{"formula": "SnNbS3Se", "sg": "P3m1, No. 156", "xc": "DFT-PBE", "electronic DOS in a window of about ±0.2 eV centered on the Fermi energy [states/eV per atom]": 0.384}
{"formula": "WTa2GeSi4", "sg": "Pmm2, No. 25", "xc": "DFT-PBEsol", "electronic DOS in a window of about ±0.2 eV centered on the Fermi energy [states/eV per atom]": 0.483}
{"formula": "Al2Ce2GeSi", "sg": "Imm2, No. 44", "case": "+1% uniaxial strain along [001]", "xc": "DFT-PBE", "remark": "doubtful", "electronic DOS in a window of about ±0.2 eV centered on the Fermi energy [states/eV per atom]": 2.243}
{"formula": "MnTe", "sg": "P63/mmc, No. 194", "xc": "DFT-PBE", "remark": "doubtful", "electronic DOS in a window of about ±0.2 eV centered on the Fermi energy [states/eV per atom]": 0.358}
{"formula": "Nb2TaHfN4", "sg": "P2/m, No. 10", "xc": "DFT-PBEsol", "electronic DOS in a window of about ±0.2 eV centered on the Fermi energy [states/eV per atom]": 0.392}
{"formula": "MoSiC2", "sg": "P3m1, No. 156", "case": "+3% uniaxial strain along [0001], other dimensions held", "xc": "DFT-PBEsol", "electronic DOS in a window of about ±0.2 eV centered on the Fermi energy [states/eV per atom]": 0.298, "average band velocity magnitude at EF [10⁵ m/s]": 3.773, "strain energy [meV per atom]": 14.22, "uniaxial stress (+ tensile, − compressive) [GPa]": 12.73}
{"formula": "VMoN2", "sg": "P4/mmm, No. 123", "case": "at 15 GPa", "xc": "DFT-PBEsol", "remark": "doubtful", "electronic DOS in a window of about ±0.2 eV centered on the Fermi energy [states/eV per atom]": 0.701, "average band velocity magnitude at EF [10⁵ m/s]": 4.666}
{"formula": "Ni2Cu3", "sg": "C2/m", "case": "-3% biaxial strain in the (001) plane", "xc": "DFT (LDA)", "remark": "doubtful: the average over energy may be far from the value at the Fermi level itself, and can even change the other way", "electronic DOS in a window of about ±0.2 eV centered on the Fermi energy [states/eV per atom]": 0.732}
{"formula": "tetrataenite (FeNi)", "case": "-0.8% uniaxial strain along [001]", "xc": "DFT-PBE", "electronic DOS in a window of about ±0.2 eV centered on the Fermi energy [states/eV per atom]": 0.637, "average band velocity magnitude at EF [10⁵ m/s]": 4.685, "electron spin polarization in an energy window around EF [%]": -46.91, "largest local spin magnetic moment μ_spin [μB]": 2.642, "strain energy [meV per atom]": 0.502, "uniaxial stress (+ tensile, − compressive) [GPa]": -1.491, "expt.": "unstrained FeNi (alloy, Fm-3m): ordered moment = 2.6 μB (for Fe, neutron diffuse scattering)"}
{"formula": "Zr2MoRu3Si3", "sg": "Amm2", "case": "-2% uniaxial strain along [100]", "xc": "DFT-PBE", "electronic DOS in a window of about ±0.2 eV centered on the Fermi energy [states/eV per atom]": 0.607}
{"formula": "Nb2TiN3", "sg": "I4/mmm, No. 139", "xc": "DFT-r2SCAN", "electronic DOS in a window of about ±0.2 eV centered on the Fermi energy [states/eV per atom]": 0.469}
{"formula": "ordered Ta0.5Nb0.5P", "sg": "Pmm2, No. 25", "xc": "DFT-PBE", "electronic DOS in a window of about ±0.2 eV centered on the Fermi energy [states/eV per atom]": 0.179, "arithmetic mean of the Voigt and Reuss shear moduli [GPa]": 122.3, "E_Hill [GPa]": 303.0, "VRH Poisson's ratio": 0.238, "polycrystalline P-wave velocity [km s⁻¹]": 6.397, "isotropic aggregate VS [km s⁻¹]": 3.750}
{"formula": "CaOsSe3", "sg": "I4/mcm", "xc": "DFT (LDA)", "electronic DOS in a window of about ±0.2 eV centered on the Fermi energy [states/eV per atom]": 0.650}
{"formula": "AlGaW4C2", "sg": "P-6m2, No. 187", "case": "+0.5% uniaxial strain along [0001]", "xc": "DFT (LDA)", "electronic DOS in a window of about ±0.2 eV centered on the Fermi energy [states/eV per atom]": 0.556}
{"formula": "Zn2CaGe2", "sg": "P4/nmm, No. 129", "xc": "AM05", "electronic DOS in a window of about ±0.2 eV centered on the Fermi energy [states/eV per atom]": 0.195}
{"formula": "NiSi2", "sg": "Fm-3m", "xc": "DFT-r2SCAN", "electronic DOS in a window of about ±0.2 eV centered on the Fermi energy [states/eV per atom]": 0.271, "average band velocity magnitude at EF [10⁵ m/s]": 6.647, "arithmetic mean of the Voigt and Reuss shear moduli [GPa]": 59.82, "E_Hill [GPa]": 160.0, "elastic stiffness coefficient c11 [GPa]": 208.0, "elastic stiffness coefficient c12 [GPa]": 142.0}
{"formula": "CsCl-type MgPd", "xc": "DFT-r2SCAN", "electronic DOS in a window of about ±0.2 eV centered on the Fermi energy [states/eV per atom]": 0.412}
{"formula": "FeSi", "sg": "P6/mmm, No. 191", "xc": "DFT-PBE", "electronic DOS in a window of about ±0.2 eV centered on the Fermi energy [states/eV per atom]": 0.693, "electron spin polarization in an energy window around EF [%]": -60.69, "largest local spin magnetic moment μ_spin [μB]": 1.243, "energy relative to the P213 phase [meV per atom]": 196.9}
{"formula": "TaZrC2", "sg": "R-3m, No. 166", "xc": "DFT-r2SCAN", "electronic DOS in a window of about ±0.2 eV centered on the Fermi energy [states/eV per atom]": 0.267, "average band velocity magnitude at EF [10⁵ m/s]": 7.729}
{"formula": "CuHfTiBi3", "sg": "Pmm2", "case": "on the lattice of CuHfTiSb3", "xc": "DFT (LDA)", "electronic DOS in a window of about ±0.2 eV centered on the Fermi energy [states/eV per atom]": 0.648}
{"formula": "PbHgMn4", "sg": "P-6m2, No. 187", "xc": "DFT-PBEsol", "remark": "not the ground state", "electronic DOS in a window of about ±0.2 eV centered on the Fermi energy [states/eV per atom]": 0.832, "electron spin polarization in an energy window around EF [%]": -37.55, "largest local spin magnetic moment μ_spin [μB]": 3.433}
{"formula": "TaNbCN", "sg": "Pmm2", "xc": "DFT-PBEsol", "electronic DOS in a window of about ±0.2 eV centered on the Fermi energy [states/eV per atom]": 0.518, "average band velocity magnitude at EF [10⁵ m/s]": 3.842, "arithmetic mean of the Voigt and Reuss shear moduli [GPa]": 195.7, "E_Hill [GPa]": 487.8, "VRH Poisson's ratio": 0.246, "polycrystalline P-wave velocity [km s⁻¹]": 7.150}
{"formula": "NbMo2S5Se", "case": "2D sheet", "xc": "DFT-PBE", "electronic DOS in a window of about ±0.2 eV centered on the Fermi energy [states/eV per atom]": 0.360}
{"formula": "MoPtNi", "sg": "Imm2", "case": "-1% uniaxial strain along [001]", "xc": "DFT-PBEsol", "electronic DOS in a window of about ±0.2 eV centered on the Fermi energy [states/eV per atom]": 0.672, "average band velocity magnitude at EF [10⁵ m/s]": 4.289, "strain energy [meV per atom]": 1.567, "uniaxial stress (+ tensile, − compressive) [GPa]": -3.500}